First-principles data

When GeIrO₄ [Cmmm] is calculated with r2SCAN, the G-modulus is 116 GPa and the Young's modulus is 303 GPa.
We ran r2SCAN+U on cubic Y₂O₃ [Ia-3] and found that its net magnetization is 0.00 μB per atom.
We ran r2SCAN on intermetallic CaPdCd₂ [Pnma] and found that its theoretical density is 6.90 g/cm3, its E_compound − E_competing phases is -15 meV per atom, its atomization energy per atom is 2.61 eV/atom and its D(E_F) is 0.48 per eV per atom.
We ran r2SCAN on ordered Hf₀.₂₅Ti₀.₇₅N [Pm-3m] and found that its theoretical density is 7.76 g/cm3, its E_compound − E_competing phases is 39 meV per atom, its atomization energy per atom is 6.86 eV/atom and its D(E_F) is 0.42 per eV per atom.
When Ba₂Ga₃Ge (barium gallium germanide) [Fmmm] is calculated with r2SCAN+rVV10, the bulk modulus B is 47 GPa.
We ran r2SCAN+rVV10 on the (100) facet of ordered Hg₀.₇₅Zn₀.₂₅S [P-43m] and found that its electron affinity (semilocal DFT) is 5.24 eV and its semi-local DFT ionization potential (IP) is 5.64 eV.
When Zr5MoZn4 [P4/mmm] is calculated with r2SCAN, the surface energy γ of the lowest-energy face in its most stable termination is 1.34 J/m2 and the work function ϕ of the energetically favoured termination of the easiest-to-form crystal face is 3.28 eV.
When GdBrF₂ [R-3m] is calculated with r2SCAN, the theoretical density is 6.09 g/cm3, the E_compound − E_competing phases is -3 meV per atom and the atomization energy per atom is 5.44 eV/atom.
When GaSiTe [R-3m] is calculated with r2SCAN+D4, the net magnetization is 0.00 μB per atom.
When ScPd6Bi [Fm-3m] is calculated with r2SCAN, the theoretical density is 11.29 g/cm3, the atomization energy per atom is 4.38 eV/atom and the D(E_F) is 0.30 per eV per atom.
We ran the study of adsorption in HSE06+D4 (starting from r2SCAN's structures) on the (100) facet of ordered Sn₀.₅Ge₀.₅O₂ [Cmmm] and found that its ΔE_ads(CO) at the HSE06-D4 level is -0.72 eV.
When CoNb2O6 [P42/mnm] is calculated with r2SCAN+rVV10, the heat of formation is -2.57 eV/atom.
When ScMoO2 [C2/c] is calculated with r2SCAN+U, the heat of formation is -2.59 eV/atom.
We ran r2SCAN+rVV10 on Y₂SiSe [I4₁/amd] and found that its bulk modulus B is 75 GPa.
When Ag₂HgSe₂ (silver mercury selenide) [C2/m] is calculated with a fit to the RPA's screening (on r2SCAN's bands), the range-separation parameter μ is 1.22 Å⁻¹.
We ran r2SCAN on the (10-14) facet of dolomite-type BaTi(BO₃)₂ (slab: large) and found that its E_ads(O) with this run's functional is 3.29 eV.
We ran r2SCAN+rVV10 on SrCaSmBiO₆ [Pc] (remark: 4f moments left out) and found that its net magnetization is 0.00 μB per atom.
When a neutral vacancy on the Ni sublattice (V_Ni) in intermetallic ZrNiIr [P6₃/mmc] (in the nickel-rich limit) is calculated with r2SCAN, the E_f is -0.08 eV.
We ran r2SCAN on the (110) facet of intermetallic TiVRe₂ [Fm-3m] and found that its electron work function is 4.70 eV.
We ran HSE06 on NiAl₁₅W₈O₄₈ (nickel aluminum tungsten oxide) [C2] and found that its V/N is 9.3 Å3/atom.
We ran RPA, on RPBE's structures on the (131) facet of intermetallic LiPd₂Ag₃ [Cmmm] and found that its E_ads^RPA(OH) is -0.20 eV, its RPA adsorption energy of O is 1.26 eV and its adsorption energy difference (O minus OH) in the random phase approximation is 1.47 eV.
When CaSnCl₄ (calcium tin chloride) [C2/m] is calculated with HSE06+D3, the heat of formation is -1.88 eV/atom.
When YAsTe [Pnma] (spin-unpolarized) is calculated with r2SCAN, the heat of formation is -1.36 eV/atom.
We ran r2SCAN+rVV10 on AgMgInTe₃ (silver magnesium indium telluride) [C222₁] and found that its V/N is 33.4 Å3/atom.
When monoclinic Ga2S3 [Cc] is calculated with HSE06, the calculated bandgap is 2.98 eV. When it is measured, the band gap is 3.05 eV (monoclinic, single crystal, 300 K, thermoreflectance).
When α-GeTe [R3m] is calculated with HSE06, the calculated bandgap is 0.77 eV. Experiment gives it a band gap of 0.6 eV (distorted rock salt).
When Mg2HgZnS4 [I-42m] is calculated with QSGW, the E_g^dir (QSGW) is 3.90 eV.
When Ba3Pt7B2 [R-3m] is calculated with r2SCAN, the V/N is 18.5 Å3/atom.
We ran r2SCAN on NiV2O6 [P-1] and found that its G-modulus is 64 GPa and its Young's modulus is 162 GPa.
When intermetallic Ta₃In [P4/mmm] is calculated with r2SCAN+rVV10, the V/N is 18.5 Å3/atom.
When a neutral vacancy on the Cd sublattice (V_Cd) in Ag₄CdGe₂S₇ [Cc] (in the cadmium-rich limit) is calculated with r2SCAN, the E_f is 2.92 eV.
We ran the study of a defect (r2SCAN, against HSE06's band edges) on interstitial Mg in SrAl2O4 [P21] and found that its defect formation energy at mid-gap under the most favorable growth conditions is -1.27 eV and its interstitial E_f at E_F = E_g/2 (elemental chemical potential) is -1.64 eV.